{"compound": "boron nitride", "system": "atomically thin sheet", "method": "HSE06@PBE", "calculated smallest direct gap [eV]": 6.134}
{"compound": "hexagonal tungsten disulfide", "space_group": "P63/mmc", "system": "under biaxial strain of +2.4% in the (0001) plane", "method": "DFT-LDA", "calculated smallest direct gap [eV]": 1.558, "experiment": "unstrained WS2 (P63/mmc): smallest direct gap 2.0 eV (300 K, A exciton transition energy, exciton binding not added)"}
{"compound": "orthorhombic boron arsenide", "space_group": "Fmm2", "method": "mBJ", "calculated smallest direct gap [eV]": 1.053, "experiment": "BAs (zinc blende, F-43m): smallest direct gap 4.12 eV (300 K, spectroscopic ellipsometry)"}
{"compound": "ilmenite sodium bismuthate", "space_group": "R-3", "method": "HSE06@PBE", "calculated smallest direct gap [eV]": 2.739}
{"compound": "tetragonal titanium dioxide", "space_group": "P42/nmc", "system": "8 GPa", "method": "GW (G0W0 from PBEsol)", "calculated smallest direct gap [eV]": 3.940, "experiment": "TiO2 (anatase, I41/amd) at ambient pressure: smallest direct gap 3.5 eV"}
{"compound": "monoclinic ordered AlTa0.5Nb0.5O4", "space_group": "C2", "method": "r2SCAN meta-GGA", "calculated smallest direct gap [eV]": 3.389}
{"compound": "tetragonal Al3NAs2", "space_group": "I-4m2", "method": "HSE06 hybrid DFT", "calculated smallest direct gap [eV]": 0.883}
{"compound": "orthorhombic In6P5As", "space_group": "C222", "method": "WC", "calculated smallest direct gap [eV]": 0.372}
{"compound": "B1 cesium chloride", "method": "HSE06 hybrid DFT", "calculated smallest direct gap [eV]": 6.373, "experiment": "CsCl (CsCl type, Pm-3m): band gap 8.3 eV (mostly low-temperature values)"}
{"compound": "trigonal ordered Sn0.5Ge0.5Se2", "space_group": "P-3m1", "system": "under biaxial strain of -1% in the (0001) plane", "method": "r2SCAN+D3(BJ)", "calculated smallest direct gap [eV]": 0.680}
{"compound": "HfSi4C5", "space_group": "I-4", "method": "DFT (PBEsol)", "calculated smallest direct gap [eV]": 1.908}
{"compound": "AlN", "space_group": "Fm-3m", "system": "+0.8% biaxial strain in the (111) plane", "method": "PBE+D2", "calculated smallest direct gap [eV]": 5.338, "experiment": "AlN (F-43m): smallest direct gap 5.93 eV (film, spectroscopic ellipsometry)"}
{"compound": "monoclinic AuTeI", "space_group": "P21/c", "system": "under biaxial strain of +1.5% in the (010) plane", "method": "PBE0@PBE", "calculated smallest direct gap [eV]": 2.128, "experiment": "unstrained AuTeI (P21/c): optical gap 0.9 eV (approximate value, spectral reflectance)"}
{"compound": "tetragonal PbTiO3", "space_group": "P4mm", "method": "HSE03", "calculated smallest direct gap [eV]": 3.279}
{"compound": "orthorhombic Zr2HfO6", "space_group": "Immm", "system": "7.5 GPa", "method": "HSE06@PBE", "calculated smallest direct gap [eV]": 5.733}
{"compound": "trigonal ordered HfS0.5Se1.5", "space_group": "P3m1", "system": "under biaxial strain of -0.5% in the (0001) plane", "method": "LDA (VWN)", "remark": "doubtful: the gap is so narrow that the bands may be crossed or inverted", "calculated smallest direct gap [eV]": 1.081, "experiment": "unstrained HfS0.5Se1.5 (alloy, P-3m1): band gap 1.35 eV (300 K, optical absorption edge)"}
{"compound": "MgZnO2", "space_group": "P-4m2", "system": "-2.4% biaxial strain in the (110) plane", "method": "GW (G0W0 from PBE)", "calculated smallest direct gap [eV]": 3.574, "experiment": "MgZnO2 (alloy, P63mc): band gap 4.5 eV (film)"}
{"compound": "orthorhombic titanium orthosilicate", "space_group": "Cmmm", "method": "HSE03", "calculated smallest direct gap [eV]": 2.310}
{"compound": "rhombohedral SnSb2O6", "space_group": "R3", "system": "uniaxial strain ε = +1.5% along [11-20]", "method": "HSE06@PBE", "calculated smallest direct gap [eV]": 3.076}
{"compound": "cadmium iodide", "system": "atomically thin sheet, biaxial strain ε∥ = -1%", "method": "HSE06@PBE", "calculated smallest direct gap [eV]": 3.557}
{"compound": "orthorhombic ordered Sn0.5Si0.5O2", "space_group": "Cmmm", "system": "in the TiSiO4 lattice", "method": "DFT (PBE)", "calculated smallest direct gap [eV]": 3.447}
{"compound": "CuAsCl4", "space_group": "C2/m", "system": "on the lattice of CuSbCl4", "method": "PBEsol0", "calculated smallest direct gap [eV]": 2.170}
{"compound": "trigonal ordered In0.5Al0.5P", "space_group": "P3m1", "method": "PBE0@PBE", "calculated smallest direct gap [eV]": 3.058, "experiment": "In0.5Al0.5P (zincblende random alloy, F-43m): smallest direct gap 2.6 eV (film, low-temperature optical absorption)"}
{"compound": "ordered Ge0.5Sn0.5SSe", "system": "atomically thin sheet", "method": "r2SCAN meta-GGA", "calculated smallest direct gap [eV]": 0.912}